First-principles data

| Formula | Symmetry | Case | Method | Remark | Result | measured |
|---|---|---|---|---|---|---|
| Ag₂SrSe₂ | P3̄m1 | - | PBEsol | - | incompressibility 57 GPa | - |
| Ni₂Ir₂GeSi | P4mm | - | HSE06 | - | electronic density of states near the Fermi level (within about 0.2 eV) 0.585 states/eV per atom | - |
| Al₃CuAgNiZr₃ | P6̄ | - | vdW-DF2 | - | mean atomic volume 18.1 Å³/atom | - |
| dibarium nitride (Ba₂N) | P4/nmm | - | optPBE-vdW | - | calculated Eg 0.00 eV | Ba2N (R-3m): band gap = 0 eV (metallic, no gap) |
| Co₃Fe₂Ge | P3̄m1 | -1% axial strain in the [0001] direction | rev-vdW-DF2 | - | magnetic moment 1.64 μB per atom | - |
| Au₂MgCa | C2/m | - | optB88-vdW | - | mean atomic volume 21.7 Å³/atom | - |
| ZrHfCa₂SbP₃ | Pm | pressurized to 4 GPa | r2SCAN | - | mean atomic volume 21.7 Å³/atom | - |
| CuRh₂Zr | Fm3̄m | - | r2SCAN | - | ρ_calc 9.966 g/cm^3; avg. NN distance rNN 2.692 Å; a-axis lattice constant 6.217 Å; average Zr-site bond length (8 nearest neighbors) 2.692 Å | - |
| ZrBi₂CaO₆ | R3̄ | - | HISS | - | calculated Eg 4.58 eV | - |
| ScBr₂Cl | C2/m | - | LDA | doubtful | electron effective mass m* 1.26 m_e | - |
| Ga₃CuP₂S₂ | P4̄m2 | - | PBEsol | - | directional harmonic mean hole mass ⟨1/mh*⟩⁻¹ 0.317 m_e; Voigt–Reuss–Hill shear modulus 43.88 GPa; Young's modulus (Voigt–Reuss–Hill average) 112.5 GPa; single-crystal elastic constant C11 157.2 GPa; single-crystal elastic constant C12 35.97 GPa | - |
| AlIn₃As₄ | Pmm2 | - | M06-SX | - | calculated Eg 1.01 eV | - |